Simulation summary

OsRu3Si4 (11-20) (R-3m, No. 166) was studied in r²SCAN, where its work function equals 5.01 eV.
B12Hf2Sc3Ta (P6/mmm, No. 191) was studied in r²SCAN, where its calculated band gap equals 0.00 eV.
The (01-11) surface of MgBe2V2O8 (P-3) was studied in r²SCAN, where its ionization energy equals 7.88 eV.
Within HSE, Cs2F6OW (Cc, No. 9) is found to have a volume of 20.7 Å³/atom.
Ba6Ga2HIN6 (Pm, No. 6) was studied in Meep, on r2SCAN with the gap of HSE06, where its wire-grid extinction ratio at 193 nm equals 24.5 dB and its wire-grid transmittance at 193 nm equals 32 %.
cesium platinide (P6_3/mmc, No. 194) was studied in HSE06+D3, where its energy of formation equals 0.19 eV/atom.
Cd4S3Se (I-42m, No. 121) was studied in r²SCAN, where its shear modulus equals 17 GPa and its Young's modulus equals 45 GPa.
Within r²SCAN, Al10Ga3HfScZn (P4mm, No. 99) is found to have a resistivity at 300 K of a square wire 8 nm wide in r2SCAN of 25.5 μΩ cm.
GeVZr (I4/mmm, No. 139) was studied in r²SCAN, where its net moment equals 0.00 μB/atom.
AsPSi2 (R3m, No. 160) (temperature: 300) was studied in r2SCAN+rVV10, where its lattice thermal conductivity along c at 300 K by the Boltzmann equation in r2SCAN equals 3.86 W/(m K).
AgCd3 (P-6m2, No. 187) was studied in r²SCAN, where its shear modulus equals 26 GPa and its Young's modulus equals 69 GPa.
Fe3Si (Fm-3m) was studied in r²SCAN, where its net moment equals 1.64 μB/atom. Experiment gives Fe3Si (Fm-3m) a saturation moment per atom of 1.27 μB (D0_3, 6.5 K, bulk, prepared at 800 C).
Within Boltzmann equation in PET-MAD, on a structure that the potential relaxed and DFT didn't, AlB2O6Sc (R-3, No. 148) (temperature: 300) is found to have a mean lattice thermal conductivity at 300 K by the Boltzmann equation in a learned potential of 19.49 W/(m K), a lattice thermal conductivity in its best direction at 300 K by the Boltzmann equation in a learned potential of 19.82 W/(m K), a lattice thermal conductivity in its worst direction at 300 K by the Boltzmann equation in a learned potential of 18.82 W/(m K), a ratio of the best direction's lattice thermal conductivity to the worst's at 300 K by the Boltzmann equation in a learned potential of 1.05, a mean lattice thermal conductivity with one isotope of each element at 300 K by the Boltzmann equation in a learned potential of 19.66 W/(m K) and a mean width of the phonons, as a share of their frequency, at 300 K by the Boltzmann equation in a learned potential of 0.91 %.
Within HSE, CoO4RhZn (P4_122, No. 91) (temperature: 300) is found to have a lattice thermal conductivity along c at 300 K by the Boltzmann equation in HSE06 of 50.28 W/(m K).
CuGaSSe (I2_12_12_1, No. 24) was studied in strained cells' levels (r2SCAN, without spin-orbit coupling), where its electrons' deformation potential equals 6.9 eV.
Within r2SCAN+U, stannite-type Cu2FeGeS4 is found to have a largest atomic moment of 3.41 μB, a magnetisation of 0.00 T and a lead of parallel spins over the best other order of -4 meV per magnetic atom. Experimentally, it has an ordered moment of 3.5 μB (for Fe, give or take 0.3, at 4.2 K, by neutron diffraction, on a powder).
Within r2SCANh, Au2BaSiTe4 (I222, No. 23) is found to have a calculated band gap of 1.05 eV.
Within r2SCAN+rVV10, GeI6Sn2 (R-3, No. 148) is found to have a density of 5.08 g/cm³, an energy above competing phases of 4 meV/atom and a cohesive energy of 2.64 eV/atom.
CsCuO (I4/mmm, No. 139) (temperature: 300) was studied in Boltzmann equation in PET-MAD, on a structure that the potential relaxed and DFT didn't, where its mean lattice thermal conductivity at 300 K by the Boltzmann equation in a learned potential equals 1.20 W/(m K), its lattice thermal conductivity in its best direction at 300 K by the Boltzmann equation in a learned potential equals 1.41 W/(m K), its lattice thermal conductivity in its worst direction at 300 K by the Boltzmann equation in a learned potential equals 1.09 W/(m K), its ratio of the best direction's lattice thermal conductivity to the worst's at 300 K by the Boltzmann equation in a learned potential equals 1.29, its mean lattice thermal conductivity with one isotope of each element at 300 K by the Boltzmann equation in a learned potential equals 1.20 W/(m K) and its mean width of the phonons, as a share of their frequency, at 300 K by the Boltzmann equation in a learned potential equals 4.60 %.
copper antimony ditelluride (R3m, No. 160) was studied in r²SCAN, where its net moment equals 0.00 μB/atom.
Ca4LaO5 (I4/m, No. 87) was studied in r²SCAN, where its volume equals 14.5 Å³/atom.
Tl2TaNbO6 (Imma) was studied in HSE, where its volume equals 15.1 Å³/atom.
Within phonons at Γ and the response to a field (r2SCAN+U+rVV10), cubic Cl6Cs2CuSb (temperature: 300, bands: hse06, carriers: electrons, doping: 19) is found to have a static permittivity, as AMSET was given it of 16.5 and a polar phonon's effective energy of 24 meV.
The (01-1) surface of NaMoO2 (P-1) was studied in r²SCAN, where its surface energy equals 1.29 J/m2.